DFT results

r2SCAN0 run on Na3VB6O13 [P212121] finished: computed band gap = 6.4 eV
r2SCAN meta-GGA run on Cs2Cd3Te4 [Ibam] finished: formation energy = -0.9 eV/atom
HSEsol run on CsLiSO4 [Pnma] finished: formation energy = -2.1 eV/atom
HSEsol run on PdPb2 [I4/mcm] finished: lattice constant a = 6.776 Å, lattice constant c = 5.910 Å [measured: a = 6.849, c = 5.833 Å (CuAl2 type, X-ray diffraction)]
LAK run on monoclinic InTaO4 finished: bulk modulus = 187 GPa [measured: bulk modulus 179 GPa (powder, X-ray diffraction under pressure)]
HSE06+D3 run on hexagonal CuSe finished: lattice constant a = 3.956 Å, lattice constant c = 17.023 Å [measured: a = 3.94, c = 17.26 Å (hexagonal)]
MS2 run on Cs2SnP2Se6 [P21/c] finished: computed least direct gap = 2.32 eV [measured: band gap 2.06 eV (monoclinic)]
PBE+U run on LaFeO3 perovskite [Pnma] finished: formation energy = -2.8 eV/atom [measured: formation enthalpy -2.848 eV/atom (298 K)]
HSEsol run on millerite (NiS) finished: volume = 14 Å³/atom [measured: volume 14.02 Å³/atom (diffraction)]
r2SCANh run on EuPd2Si2 [I4/mmm] (remark: the same as without the splitting, since it is a metal in r²SCANh) finished: highest phonon at Γ with LO-TO splitting = 360 cm⁻¹
AM05 run on diaspore (AlO(OH)) [Pnma] finished: lattice constant a = 9.429 Å, lattice constant b = 2.849 Å, lattice constant c = 4.377 Å [measured: a = 9.425 Å (Pbnm b is Pnma a, on the paper's own axes)]
HSE06 hybrid DFT run on AsI3 [R-3] finished: lattice constant a = 7.616 Å, lattice constant c = 23.356 Å [measured: a = 7.187, c = 21.39 Å (BiI3 type, rhombohedral, hexagonal axes)]